First-principles data

Mn2FeO4 [C2/m, monoclinic] was studied in DFT-HSE06, where its maximum absolute site-projected moment within Mn spheres equals 4.08 Bohr magnetons, its maximum absolute site-projected moment within Fe spheres equals 3.77 Bohr magnetons and its maximum absolute site-projected moment within O spheres equals 0.11 Bohr magnetons. Experiment gives Mn2FeO4 (alloy, I41/amd) an ordered moment of 4.65 μB (for Mn, 10 K, neutron powder diffraction). Within r2SCAN+U, Mn4O7F [P1, triclinic] is found to have a F-site Vzz of 10.5 ×10²¹ V/m² and a η of the EFG at F of 0.90.